Task: estimate the DFT-LDA result for Mg4SnSiO8 (#156) (+0.5% uniaxial strain along [0001]).
Answer: CBM effective mass 0.42 m_e

Q: What does r2SCAN+D3(BJ) give for SnPtS4 (P3m1)?
A: The CBM effective mass is 0.53 m_e.

Task: estimate the revTPSS result for W4SeTe7 (P3m1) (-2% uniaxial strain along [1-100]) (remark: doubtful).
Answer: CBM effective mass 0.45 m_e

Q: What does r²SCAN give for PbZnSSe (#186) (on the lattice of PbCdSSe)?
A: The CBM effective mass is 0.35 m_e.

Q: What does GGA-PBEsol give for Mg5ZnO6 (C2/m)?
A: The CBM effective mass is 0.33 m_e.

Task: estimate the vdW-DF result for Al4N3P (#187).
Answer: CBM effective mass 0.23 m_e

Task: estimate the AM05+U result for MgZn5O6 (#146).
Answer: CBM effective mass 0.22 m_e

Task: estimate the GGA-PBE result for ZrTi2GeO8 (P2) (+3% uniaxial strain along [010]).
Answer: CBM effective mass 1.08 m_e

Task: estimate the r²SCAN result for kappa-aluminum(III) oxide (+2.4% biaxial strain in the (010) plane).
Answer: CBM effective mass 0.38 m_e

Task: estimate the r²SCAN result for Ca2WTeO8 (#82) (-3% biaxial strain in the (100) plane).
Answer: CBM effective mass 1.18 m_e

Q: What does PBEsol+D3(BJ) give for Mg3Cd3SeTe5 (#156)?
A: The CBM effective mass is 0.11 m_e.

Q: What does GGA-PBEsol give for SnSiO4 (#20) (+2% biaxial strain in the (001) plane)?
A: The CBM effective mass is 0.55 m_e.

Q: What does GGA-PBE give for Lu2ScAlO6 (#87)?
A: The CBM effective mass is 0.91 m_e.

Task: estimate the GGA-PBE result for hafnium zirconate (#113) (remark: doubtful).
Answer: CBM effective mass 0.89 m_e

Q: What does GGA-PBEsol give for a sheet of GeSb2SeTe3 (-2.4% biaxial strain in its plane) (remark: doubtful)?
A: The CBM effective mass is 0.23 m_e.

Task: estimate the GGA-PBEsol result for NaAsNCl (#160).
Answer: CBM effective mass 0.53 m_e

Q: What does RPBE give for La4Y2O9 (#12) (-0.75% biaxial strain in the (100) plane)?
A: The CBM effective mass is 1.45 m_e.

Q: What does GGA-PBEsol give for ScPb2SbO6 (#225)?
A: The CBM effective mass is 0.29 m_e.

Task: estimate the DFT-LDA result for h-BN (P63/mmc) (at 3 GPa).
Answer: CBM effective mass 0.41 m_e

Q: What does DFT-LDA give for W2SSeTe2 (#156)?
A: The CBM effective mass is 0.44 m_e.

Q: What does GGA-PBEsol give for ZnS (P63mc) (+4.5% biaxial strain in the (0001) plane, other dimensions held)?
A: The CBM effective mass is 0.15 m_e.
In experiments on unstrained ZnS (F-43m), the electron mass is 0.2 m_e (infrared cyclotron resonance in pulsed fields).

Q: What does rev-vdW-DF2 give for GeSn2ZnO4 (#44) (at 3 GPa)?
A: The CBM effective mass is 0.36 m_e.

Q: What does GGA-PBE give for Sr2HfTiO6 (#83) (+0.75% biaxial strain in the (001) plane)?
A: The CBM effective mass is 0.71 m_e.

Q: What does rev-vdW-DF2 give for Ge5SiN8 (I-4)?
A: The CBM effective mass is 0.24 m_e.

Task: estimate the r²SCAN result for Ge3SnZr2O9 (#65) (at 12 GPa).
Answer: CBM effective mass 0.40 m_e

Q: What does GGA-PBE give for BiLuO3 (P3m1)?
A: The CBM effective mass is 0.39 m_e.

Task: estimate the GGA-PBEsol result for RbYCdN2 (P222) (+1.2% biaxial strain in the (100) plane) (remark: doubtful: the gap is so narrow that the bands may be inverted).
Answer: CBM effective mass 0.28 m_e

Q: What does GGA-PBE give for Sc5Ga2N7 (#166) (+0.5% biaxial strain in the (0001) plane)?
A: The CBM effective mass is 0.39 m_e.

Task: estimate the DFT-LDA result for BaSO4 (Cmcm).
Answer: CBM effective mass 0.49 m_e

Task: estimate the GGA-PBEsol result for Ga2AlBN4 (Pm) (-3% biaxial strain in the (001) plane).
Answer: CBM effective mass 0.36 m_e

Q: What does GGA-PBE give for CdSc2S4 (#40)?
A: The CBM effective mass is 1.21 m_e.

Task: estimate the PBE+D3 result for K5CuSe3 (#189).
Answer: CBM effective mass 0.25 m_e